First-principles data

Within PBE+D2, a neutral Te vacancy in Mo2S2SeTe (P3m1) (24-atom cell, from the pure elements) (remark: doubtful: it includes the strain energy of another functional's geometry) is found to have an E_form of 1.47 eV.
Within r2SCAN+rVV10, the (100) surface of PtNiGe2 (Pmn21) (7.2 Å film) is found to have an average DOS within approximately ±0.2 eV of the Fermi level of 0.470 states/eV per atom.
Within DFT (LDA), the TaNb2C3(10-10) surface (P-3m1) (11.0 Å slab) is found to have an average DOS within approximately ±0.2 eV of the Fermi level of 0.394 states/eV per atom.
Within WC, the ordered In0.5Ga0.5S(1 0 0) surface (Pmn21) (5.7 Å slab) (remark: doubtful: it includes the strain energy of another functional's geometry) is found to have an E_surf of 0.77 J m-2.
Within PET-OMat-S (machine-learned potential), ordered In0.75Ga0.25Te (P-1) is found to have an E_f of -0.28 eV per atom.
Within DFT-PBEsol, a film, in (110) orientation, of HgSe (around 9 angstroms thick, outermost selenium swapped out for tellurium) is found to have a CBM depth below vacuum of 4.36 eV.
Fe2Ni3 (C2/m) was studied in DFT-PBEsol, where its magnetization M equals 1.40 μ_B/atom. Measurements on Fe0.4Ni0.6 (alloy, Fm-3m) find a saturation moment per atom of 1.5 μB (magnetisation).
Within DFT (LDA), ordered Sn0.5Si0.5O2 (I-4) is found to have a volume per atom of 15.8 Å3/atom.
Within DFT-r2SCAN, Bi4O4TeSe (Cmmm) is found to have a mean Te–neighbor distance (20 nearest neighbors) of 3.623 Å.
BaSrZrTiO6 (Pmm2) was studied in DFT-PBEsol, where its CBM effective mass equals 0.61 mₑ.
the HfZr2N3(1 0 0) surface (P21/m) (5.6 Å slab) was studied in DFT-PBE, where its average nearest-neighbor distance ⟨dNN⟩ equals 2.086 Å, its z_max − z_min of the slab's atomic positions equals 4.270 Å and its shortest interatomic distance equals 2.042 Å.
Within DFT-PBEsol, the (010) surface of Ba2LaTaO6 (C2/m) (6.1 Å film) is found to have a calculated band gap of 2.30 eV.
Within DFT-PBE, a neutral Al-on-As antisite (Al_As) (next to 4 Al) in ordered Ga0.25Al0.75As (Amm2) (pure-element reservoirs, 32-atom supercell) (remark: doubtful: it includes the strain energy of another functional's geometry) is found to have an E_form of 3.71 eV.
A sheet of GeSb2Se4 (R3m) (1 layer) was studied in DFT-HSE06 (remark: doubtful), where its CBM depth below vacuum equals 5.52 eV.
Within MACE-MPA-0+D3(BJ) (machine-learned potential), ordered Hf0.5Ti0.5O2 (C2/m) is found to have a volume per atom of 12.9 Å3/atom.
the Mn2RuGe(1 0 0) surface (Ama2) (6.1 Å slab) was studied in DFT-PBEsol, where its average DOS within approximately ±0.2 eV of the Fermi level equals 1.019 states/eV per atom, its degree of spin polarisation around EF equals 20.25 % and its largest on-site spin moment equals 3.039 μ_B.